Simulation summary

CsAgBi2O4 in C2/m | r2SCAN+rVV10 | average volume per atom: 21.2 A^3/atom
CrZrSe4 in P2/m | r2SCAN+rVV10 | average volume per atom: 22.8 A^3/atom
TaAuZn in P4/nmm | r2SCAN | average volume per atom: 16.4 A^3/atom
Cr5Rh6Sn in Immm | r2SCAN | average volume per atom: 14.1 A^3/atom
LuOAt in P4/nmm | r2SCAN+rVV10 | average volume per atom: 23.7 A^3/atom
LiGeSbSe3 in P3m1 | r2SCAN | average volume per atom: 23.2 A^3/atom
C22H30Cl4N8Pd in P-1 | r2SCAN+rVV10 | average volume per atom: 10.0 A^3/atom
La2RhIr4B4 in Fmmm | r2SCAN | average volume per atom: 14.5 A^3/atom
C14H19ClO in P2_1/m | r2SCAN+rVV10 | average volume per atom: 8.8 A^3/atom
CsRb2MoCl8 in P2/m | r2SCAN+U+rVV10 | average volume per atom: 28.9 A^3/atom
Cu2CdSiSe3S in Cm | r2SCAN | average volume per atom: 21.5 A^3/atom
PbNiPdO4 in Imma | r2SCAN+U | average volume per atom: 13.0 A^3/atom
K3Na2InBr6 in C2/m | r2SCAN+rVV10 | average volume per atom: 32.0 A^3/atom
MgHfO3 in R-3 | r2SCAN | average volume per atom: 11.5 A^3/atom
Na3Tl(NO3)4 in R32 | r2SCAN | average volume per atom: 13.8 A^3/atom
ZnAs in P-1 | r2SCAN | average volume per atom: 20.8 A^3/atom; vs experiment: ZnAs (Pbca): volume = 19.46 Å³/atom (100 K, diffraction)
BaTcF6 in R-3 | r2SCAN | average volume per atom: 14.3 A^3/atom
CrRu2 in Cm | r2SCAN | average volume per atom: 13.4 A^3/atom
LaTa2O5N in P1 | r2SCAN | average volume per atom: 13.1 A^3/atom
RbCu2BrCl2 in P2_1/m | r2SCAN+rVV10 | average volume per atom: 24.1 A^3/atom
CaC12 in P6/mmm | r2SCAN+rVV10 | average volume per atom: 9.5 A^3/atom
GdYS3 in Pnma | r2SCAN | average volume per atom: 21.9 A^3/atom
NdRuSi2 in P2_1/m | r2SCAN | average volume per atom: 18.5 A^3/atom; vs experiment: volume = 18.17 Å³/atom (diffraction)
PdSnSe2 in Pmn2_1 | r2SCAN | average volume per atom: 22.1 A^3/atom